Calculated properties

Within Stillinger-Weber (force field), Cd2Zn2TeSe3 in Fmm2 is found to have a GH of 30.00 GPa, a Young's modulus (Voigt–Reuss–Hill average) of 77.19 GPa, a frequency of the highest optical mode at Γ in the computed cell of 306.4 cm^-1, an enthalpy of mixing ΔH_mix from the P4̄m2 end members CdZnTe₂ and CdZnSe₂ of 11.40 meV/atom, a Poisson's ratio (Voigt–Reuss–Hill average) of 0.286 and a longitudinal sound speed in the polycrystalline material of 4.223 km s⁻¹.

Ga2 In1 S1 Se2 in #8 was studied in r2SCAN+rVV10 (remark: doubtful: it includes the strain energy of another functional's geometry), where its enthalpy of formation equals -0.69 eV/atom.

the Pb5 Se1 Te4 (112̄0) surface in #166 (9.0 Å thick) was studied in r2SCAN+rVV10 (remark: doubtful: it includes the strain energy of another functional's geometry), where its surface energy γ equals 0.43 J m⁻².

N3 Ti1 V1 Zr1 in #156 was studied in DFT-r2SCAN, where its near-Fermi-level density of states (DOS, window half-width ≈ 0.2 eV) equals 0.493 states/eV per atom, its GH equals 168.3 GPa, its Young's modulus (Voigt–Reuss–Hill average) equals 421.4 GPa, its C11 equals 479.0 GPa, its C12 equals 146.6 GPa and its C13 equals 206.1 GPa.

Within HSE06@PBE, the lithium nitride hydride (001) surface in #88 (7.4 Å thick) is found to have a computed energy gap of 1.90 eV.

Ge1 Ir1 Ni1 in #129 was studied in DFT-PBE, where its average volume per atom equals 13.7 Å3/atom.

CdZn5S6 in P3m1 was studied in HSE06@PBE, where its computed max. energy gap near EF equals 2.527 eV and its computed occupied-unoccupied gap equals 2.527 eV.

the Mo1 N2 W1 (112̄0) surface in #156 (4.4 Å thick) was studied in DFT-PBEsol, where its vacuum work function equals 3.83 eV.

the Co2 Hf1 Si2 (100) surface in #139 (3.7 Å thick) was studied in RPBE, where its vacuum work function equals 4.47 eV.

Experimentally, CuInSe2 (I-42d) has a volume of 24.24 Å³/atom (diffraction). copper indium diselenide in #156 was studied in DFT-PBEsol, where its average volume per atom equals 24.0 Å3/atom.

Be4 Cu1 Zn1 in #216 was studied in MACE-MPA-0 (machine-learned potential), where its GH equals 114.2 GPa, its Young's modulus (Voigt–Reuss–Hill average) equals 273.4 GPa, its C11 equals 301.3 GPa, its C12 equals 74.61 GPa and its C44 equals 114.9 GPa.

The (100) surface of TiNiSi2 in Pmn21 (7.6 Å film) was studied in DFT-r2SCAN (remark: doubtful: it includes the strain energy of another functional's geometry), where its surface energy γ equals 1.49 J m⁻².

Within SevenNet-l3i5 (machine-learned potential), Cd1 Mg1 O4 Zn2 in #38 is found to have a lowest optical-branch frequency at the BZ center (negative for an imaginary mode) of 46.00 cm^-1.

Within DFT-r2SCAN, the wurtzite beryllium oxide (101̄0) surface (18.7 Å thick) (remark: doubtful: it includes the strain energy of another functional's geometry) is found to have a surface energy γ of 1.53 J m⁻².

CdZnSeTe in R3m was studied in PBE0+D3(BJ)-ATM, where its computed minimum direct band gap equals 1.553 eV.

Bismuth replacing tin (Bi_Sn) (4-fold site) in C5 Ge1 Si4 Sn2 in #6 (substituted fraction x = 1/4) was studied in DFT (LDA) (remark: doubtful: it includes the strain energy of another functional's geometry), where its substitution energy E_sub equals 0.89 eV.

When bulk CdS (wurtzite, P63mc) is measured, the band gap is 2.45 eV. Within PBE0@PBE, the wurtzite cadmium sulphide (112̄0) surface (10.5 Å thick) is found to have a computed minimum direct band gap of 3.292 eV.

Within r2SCAN+D3(BJ), a 2D form of Mo1 Se1 Te1 in #31 (2 layers thick) (remark: doubtful: the gap is so narrow that the bands may be crossed or inverted) is found to have a computed minimum direct band gap of 0.172 eV.

the rutile magnesium fluoride (001) surface (7.7 Å thick) was studied in HSE06@PBE, where its ionization energy equals 9.68 eV.

the N3 Nb2 (101̄0) surface in #164 (10.4 Å thick) was studied in DFT-r2SCAN, where its surface energy γ equals 2.11 J m⁻².

Ge3 N8 Si1 Zn4 in #1 was studied in DFT (LDA) (remark: doubtful: it includes the strain energy of another functional's geometry), where its enthalpy of formation equals -0.72 eV/atom.

Within DFT-PBEsol, the Ga1 Hf1 Li1 (112̄0) surface in #187 (4.4 Å thick) (remark: doubtful: it includes the strain energy of another functional's geometry) is found to have a surface energy γ of 1.37 J m⁻².

Within DFT-PBE, Cu2 Pd1 Rh3 in #189 is found to have an enthalpy of formation of 0.10 eV/atom.

the C1 Ta1 Ti1 (112̄0) surface in #160 (6.2 Å thick) was studied in DFT-PBE (remark: doubtful: it includes the strain energy of another functional's geometry), where its surface energy γ equals 3.34 J m⁻².